According to r²SCAN+rVV10, orthorhombic Y2TcS4 in Cmc21 has a theoretical band gap of 0.2 eV. According to GGA-PBE, hexagonal La3Pu2Sb3 in P63/mcm has a highest magnetic moment on any atom of 5.52 Bohr magnetons, a magnetization of 0.65 T, an unsigned degree of spin polarisation at EF of 46 % and a magnetic energy difference ΔE = E_other − EFM (lowest-energy other order) of 2 meV per magnetic atom. At the r²SCAN level, rhombohedral NaB2F7 in R-3 shows a volume of 15 Å^3/atom. According to PBEsol+U+V (U and V by linear response), MnTiO3 in R3c (element: Mn) has a PBEsol+U+V max. site moment of 4.18 Bohr magnetons. At the r²SCAN level, cubic CsKFe4O7 in F-43m shows a net magnetization of 0.0 μB per atom. At the r²SCAN level, Rb3PdF5 in P4/mbm shows a ΔEf of -2.5 eV atom⁻¹. At the r²SCAN+rVV10 level, tetragonal UPTe in I4/mmm shows a highest magnetic moment on any atom of 2.06 Bohr magnetons, a magnetization of 0.00 T, an unsigned degree of spin polarisation at EF of 0.0 % and a magnetic energy difference ΔE = E_other − EFM (lowest-energy other order) of -45 meV per magnetic atom. Experiment gives UPTe (I4/mmm) an ordered moment of 1.44 μB (for U, at liquid helium temperature, by neutron diffraction) and a saturation moment per atom of 0.4567 μB (5 K, spontaneous moment from easy-axis magnetisation). At the r²SCAN+U level, ZnMnO2 in Pmn21 (species: O2) shows an energy release (−ΔE) on reactive uptake of O2 of 5.22 eV per molecule and a gravimetric O2 uptake in the first step of 3.5 %. According to r²SCAN+U, orthorhombic BaGdMoO4 in Cmcm has an energy above the convex hull of competing phases of 28 meV/atom. At the r²SCAN+U level, ZnCoMn2O4 in P-42m shows a mass per unit volume of 4.94 g/cm3 and an energy above the convex hull of competing phases of 28 meV/atom. At the r²SCAN+rVV10 level, orthorhombic Sr4N2Cl5 in Immm shows a mass per unit volume of 3.45 g/cm3, an energy above the convex hull of competing phases of 25 meV/atom and an atomisation energy per atom of 4.41 eV atom⁻¹. According to GGA-PBE, rhombohedral SmSI in R-3m (remark: 4f levels left out) has a theoretical smallest valence-to-conduction band separation at the same k-point of 2.85 eV. At the GGA-PBE level, triclinic Tl10SeI8 in P1 shows a mass per unit volume of 5.91 g/cm3, an energy above the convex hull of competing phases of 30 meV/atom and an atomisation energy per atom of 2.35 eV atom⁻¹. At the r²SCAN+U fit to orders level, monoclinic CaFe11O16 in Pm (transition: Curie) shows a Curie temperature TC in the mean-field approximation (energy-mapping method) of 566 K, a paramagnetic Curie temperature θp by total-energy mapping of magnetic orders of -430 K, a magnon bandwidth W from a fit to the energies of magnetic configurations of 126 meV and a spin-wave stiffness D from energy mapping of 176 meV Å². At the GGA-PBE level, orthorhombic Rb3AgSn4 in Pmmn shows a volume of 41 Å^3/atom. At the r²SCAN+U level, triclinic K3NiO2(SeO3) in P-1 shows a mass per unit volume of 2.87 g/cm3 and an energy above the convex hull of competing phases of 90 meV/atom. At the r²SCAN level, tetragonal NaCuSe in P4/nmm shows a theoretical smallest valence-to-conduction band separation at the same k-point of 0.57 eV. At the r²SCAN level, orthorhombic Zr3Cu4Si4 in Immm shows a ΔEf of -0.6 eV atom⁻¹. According to the learned potential PET-OMATPES, at its own relaxed structure and not DFT's, trigonal V3P2O9 in P-3m1 has a MLIP-relaxed volume of 13.17 Å^3/atom, a formation energy ΔEf predicted by a machine-learned interatomic potential (MLIP) for its own relaxed structure of -2.408 eV atom⁻¹ and an energy above the convex hull after relaxation with a machine-learned potential alone of 122 meV/atom. At the r²SCAN level, hexagonal PrAcI6 in P-6 shows a volume of 42 Å^3/atom. According to r²SCAN, Ti2VB4C in P3m1 has a volume of 9 Å^3/atom. According to r²SCAN, La2Y4O9 in C2/m has a mass per unit volume of 5.80 g/cm3 and an atomisation energy per atom of 7.08 eV atom⁻¹. According to r²SCAN+rVV10, Cs3Au2N3 in P-3m1 has a net magnetization of 0.0 μB per atom. At the GGA-PBEsol level, hexagonal Zr3Be5Zn in P-62m shows a ΔEf of -0.2 eV atom⁻¹. At the r²SCAN level, hexagonal SrAu3Zn2 in P6/mmm shows a mass per unit volume of 11.16 g/cm3, an energy above the convex hull of competing phases of 54 meV/atom, an atomisation energy per atom of 2.98 eV atom⁻¹ and a N(EF) of 0.32 per eV per atom. At the r²SCAN+rVV10 level, Th(CO3)2 in C2/c shows a ΔEf of -2.3 eV atom⁻¹. At the r²SCAN+U level, orthorhombic Rb7Mn8F23 in Amm2 shows a bulk elastic modulus of 64 GPa. At the r²SCAN level, cubic CrTcAl2 in Fm-3m shows a bulk elastic modulus of 161 GPa. According to r²SCAN, Si in P41212 (no spin) has a shear modulus G of 57 GPa and an E-modulus of 142 GPa. Experimentally, Si (Fd-3m) has a shear modulus of 66.6 GPa (isotropic aggregate from single-crystal data) and a Young's modulus of 163 GPa (single crystal, listed for {111} crack plane). According to r²SCAN+U, rhombohedral Ca4VO5 in R-3m has a volume of 13 Å^3/atom. According to r²SCAN+rVV10, rhombohedral Tl2Pb(SeO4)2 in R-3m has a ΔEf of -1.0 eV atom⁻¹. According to r²SCAN+rVV10, triclinic MnAlSb2O6 in P-1 has a ΔEf of -2.1 eV atom⁻¹.